Computed values

DFT (PBE) predicts that LiNi2Sn (Fm-3m) has a lattice constant a of 6.010 Å, a density of 7.438 g/cm³, a mean distance to the nearest neighbour of 2.602 Å, a shortest distance from Ni to its first shell of neighbours of 2.602 Å and a longest distance from Ni to its first shell of neighbours of 2.602 Å. Experimentally, it has a = 5.963 Å (diffraction).
DFT (PBEsol) gives Al₃As₂Sb (P3m1) (+1.5% axial strain in the [0001] direction) a lattice constant a of 4.118 Å, a lattice constant c of 10.29 Å, a density of 3.874 g/cm³, a mean distance to the nearest neighbour of 2.506 Å, a shortest distance from As to its first shell of neighbours of 2.480 Å and a longest distance from As to its first shell of neighbours of 2.507 Å.
r2SCAN meta-GGA predicts that cadmium mercury sulfide (Cd₂HgS₃) (I4̄m2) (biaxial ε_∥ = -2%, (001) plane) has a lattice constant a of 4.095 Å, a lattice constant c of 18.18 Å, a density of 5.681 g/cm³, a mean distance to the nearest neighbour of 2.543 Å, a shortest distance from Cd to its first shell of neighbours of 2.538 Å and a longest distance from Cd to its first shell of neighbours of 2.542 Å.
PBE+D3(BJ) predicts that Mo4S5Se3 (Cm) has a lattice constant a of 25.25 Å, a lattice constant b of 3.196 Å, a lattice constant c of 5.532 Å, a density of 5.954 g/cm³, a mean distance to the nearest neighbour of 2.431 Å and a β of the conventional cell of 102.6 °.
r2SCAN meta-GGA predicts that hafnium titanium silicide (HfTi₃Si₄) (Pmmm) (5 GPa) has a lattice constant a of 3.665 Å, a lattice constant b of 3.812 Å, a lattice constant c of 8.374 Å, a density of 6.166 g/cm³, a mean distance to the nearest neighbour of 2.644 Å and a shortest distance from Hf to its first shell of neighbours of 2.644 Å.
DFT (PBEsol) gives the Co-Ag-Cu compound CoAgCu (P3m1) a lattice constant a of 2.638 Å, a lattice constant c of 12.90 Å, a density of 9.840 g/cm³, a mean distance to the nearest neighbour of 2.530 Å, a shortest distance from Cu to its first shell of neighbours of 2.476 Å and a longest distance from Cu to its first shell of neighbours of 2.716 Å.
DFT (PBEsol) predicts that SnGeBi₂Te₅ (Cm) (+1.2% axial strain in the [100] direction) has a lattice constant a of 13.83 Å, a lattice constant b of 6.178 Å, a lattice constant c of 9.685 Å, a density of 7.048 g/cm³, a mean distance to the nearest neighbour of 2.948 Å and a shortest distance from Ge to its first shell of neighbours of 2.829 Å.
DFT (PBEsol) gives cubic CsPbCl3 (Pm-3m) (+1.6% biaxial strain in the (111) plane) a lattice constant a of 5.633 Å, a density of 4.152 g/cm³, a mean distance to the nearest neighbour of 3.040 Å, a shortest distance from Cl to its first shell of neighbours of 2.817 Å, a longest distance from Cl to its first shell of neighbours of 2.817 Å and a strain normal to the (111) plane of -2.183 %. Experimentally, unstrained CsPbCl3 (Pm-3m) has a = 5.605 Å (diffraction). Experimentally, unstrained CsPbCl3 (cubic perovskite, Pm-3m) has a density of 4.168 g/cm³ (323 K, X-ray density).
DFT (PBE) predicts that HfTa3C2N2 (P3m1) (-1.6% uniaxial strain along [0001]) has a lattice constant a of 3.100 Å, a lattice constant c of 11.18 Å, a density of 13.80 g/cm³, a mean distance to the nearest neighbour of 2.260 Å, a shortest distance from C to its first shell of neighbours of 2.226 Å and a longest distance from C to its first shell of neighbours of 2.297 Å.
DFT (PBE) gives NbSiC₂ (P3m1) (biaxial ε_∥ = -1.6%, (0001) plane) a lattice constant a of 3.166 Å, a lattice constant c of 11.13 Å, a density of 4.983 g/cm³, a mean distance to the nearest neighbour of 1.962 Å, a shortest distance from C to its first shell of neighbours of 1.912 Å and a longest distance from C to its first shell of neighbours of 2.083 Å.
DFT (PBE) predicts that molybdenum nickel silicide (Mo₁₂NiSi₃) (Pmmm) has a lattice constant a of 4.900 Å, a lattice constant b of 4.901 Å and a lattice constant c of 9.806 Å.
DFT-LDA gives HfTaNb2N4 (P2/m) (at 10 GPa) a lattice constant a of 5.310 Å, a lattice constant b of 3.080 Å, a lattice constant c of 5.312 Å, a density of 12.20 g/cm³, a mean distance to the nearest neighbour of 2.158 Å and a shortest distance from N to its first shell of neighbours of 2.144 Å.
DFT (PBE) gives half-Heusler ZrCoAs a lattice constant a of 5.839 Å, a density of 7.509 g/cm³ and a mean distance to the nearest neighbour of 2.528 Å.
DFT-LDA gives the Co-Al compound CoAl₂ (Cmmm) a lattice constant a of 4.114 Å, a lattice constant b of 12.21 Å, a lattice constant c of 2.923 Å, a density of 5.105 g/cm³ and a mean distance to the nearest neighbour of 2.451 Å.
PBE+D3(BJ) gives Ta₃NbS₇Se (P3m1) (biaxial ε_∥ = -3%, (0001) plane) a lattice constant a of 3.219 Å, a lattice constant c of 23.80 Å, a density of 7.304 g/cm³, a mean distance to the nearest neighbour of 2.456 Å, a shortest distance from Se to its first shell of neighbours of 2.573 Å and a longest distance from Se to its first shell of neighbours of 2.573 Å.
PBE+D3(BJ) gives Mo4S3Se5 (P3m1) (+0.8% biaxial strain in the (0001) plane) a lattice constant a of 3.255 Å, a lattice constant c of 24.89 Å, a density of 6.361 g/cm³, a mean distance to the nearest neighbour of 2.471 Å, a shortest distance from Mo to its first shell of neighbours of 2.414 Å and a longest distance from Mo to its first shell of neighbours of 2.532 Å.
DFT (PBE) gives Ge₇Si₃ (R3m) (biaxial ε_∥ = +0.8%, (101̄0) plane) a lattice constant a of 4.010 Å, a lattice constant c of 49.45 Å, a density of 4.263 g/cm³, a mean distance to the nearest neighbour of 2.441 Å, a shortest distance from Si to its first shell of neighbours of 2.378 Å and a longest distance from Si to its first shell of neighbours of 2.460 Å.
DFT (PBEsol) predicts that ZnGeSi₂N₄ (I4̄) (1.5 GPa) has a lattice constant a of 4.678 Å, a lattice constant c of 8.103 Å, a density of 4.686 g/cm³, a mean distance to the nearest neighbour of 1.852 Å, a shortest distance from Ge to its first shell of neighbours of 2.246 Å and a longest distance from Ge to its first shell of neighbours of 2.246 Å.
DFT (PBEsol) gives tantalum titanium carbide (Ta₅TiC₆) (Cmmm) (-1.5% axial strain in the [100] direction) a lattice constant a of 4.356 Å, a lattice constant c of 4.435 Å, a density of 13.28 g/cm³, a mean distance to the nearest neighbour of 2.178 Å and a mean transverse strain of 0.258 %.
DFT (PBEsol) predicts that tetragonal lead titanate has a lattice constant a of 3.861 Å, a density of 7.928 g/cm³ and a mean distance to the nearest neighbour of 1.991 Å. In experiments on PbTiO3 (P4mm), a = 3.899, c = 4.15 Å (298 K, diffraction) and the density is 7.82 g/cm³ (macedonite, tetragonal perovskite).
DFT (PBEsol) predicts that HfZrNb2N4 (P2/m) has a lattice constant a of 5.438 Å, a lattice constant b of 3.151 Å, a lattice constant c of 5.454 Å, a density of 9.646 g/cm³, a mean distance to the nearest neighbour of 2.216 Å and a β of the conventional cell of 109.6 °.
r2SCAN meta-GGA predicts that niobium titanium oxide (NbTi₃O₈) (P2/m) has a lattice constant a of 4.665 Å, a lattice constant b of 2.975 Å, a lattice constant c of 9.336 Å, a density of 4.671 g/cm³, a mean distance to the nearest neighbour of 1.972 Å and a β of the conventional cell of 90.52 °.
DFT (PBEsol) predicts that titanium monosilicide (Cmmm) (biaxial ε_∥ = +2.25%, (001) plane) has a lattice constant a of 3.713 Å, a lattice constant b of 4.198 Å, a lattice constant c of 3.720 Å, a density of 4.350 g/cm³, a mean distance to the nearest neighbour of 2.628 Å and a shortest distance from Ti to its first shell of neighbours of 2.628 Å. In the lab, unstrained TiSi (Pnma) shows a density of 4.21 g/cm³ (X-ray).
PBE+U predicts that iron cobalt oxide (Fe₂Co₃O₅) (C2/m) has a lattice constant a of 9.687 Å, a lattice constant b of 4.314 Å, a lattice constant c of 6.806 Å and a β of the conventional cell of 134.3 °.
DFT (PBE) gives potassium lithium selenide (K₅LiSe₃) (P6̄2m) (2 GPa) a lattice constant a of 8.534 Å, a lattice constant c of 4.563 Å, a density of 2.535 g/cm³ and a mean distance to the nearest neighbour of 2.888 Å.
DFT (PBE) predicts that barium strontium zirconium oxide (Ba₄SrZr₅O₁₅) (Cmmm) (biaxial ε_∥ = +2.25%, (001) plane) has a lattice constant a of 6.099 Å, a lattice constant b of 30.47 Å, a lattice constant c of 4.170 Å, a density of 5.713 g/cm³, a mean distance to the nearest neighbour of 2.294 Å and a shortest distance from Zr to its first shell of neighbours of 2.085 Å.
rVV10 gives GaAlBN₃ (Amm2) a lattice constant a of 6.455 Å, a lattice constant b of 2.908 Å, a lattice constant c of 15.75 Å, a density of 3.358 g/cm³ and a mean distance to the nearest neighbour of 1.639 Å.
DFT (PBEsol) predicts that Sc₃C₂Cl (P3̄m1) has a lattice constant a of 3.360 Å, a lattice constant c of 8.906 Å, a density of 3.705 g/cm³ and a mean distance to the nearest neighbour of 2.328 Å.
rev-vdW-DF2 gives Sn2Ge2S7Se (P3m1) a lattice constant a of 3.583 Å, a lattice constant c of 23.48 Å, a density of 4.364 g/cm³ and a mean distance to the nearest neighbour of 2.531 Å.
r²SCAN+D3(BJ) predicts that tantalum tungsten sulfide (TaW₃S₈) (Pmm2) has a lattice constant a of 3.210 Å, a lattice constant b of 12.27 Å, a lattice constant c of 5.566 Å, a density of 7.494 g/cm³, a mean distance to the nearest neighbour of 2.413 Å and a shortest distance from S to its first shell of neighbours of 2.407 Å.
PBE+D3(BJ) gives MoSSe (P6̄m2) (1 GPa) a lattice constant a of 3.199 Å, a lattice constant c of 12.23 Å, a density of 6.339 g/cm³ and a mean distance to the nearest neighbour of 2.460 Å.
r2SCAN meta-GGA gives hafnium zirconium titanium oxide (Hf₂ZrTiO₈) (I4̄2m) (-2% axial strain in the [110] direction) a lattice constant a of 5.012 Å, a lattice constant c of 10.41 Å, a density of 7.931 g/cm³, a mean distance to the nearest neighbour of 1.970 Å, a shortest distance from Ti to its first shell of neighbours of 1.843 Å and a longest distance from Ti to its first shell of neighbours of 1.882 Å.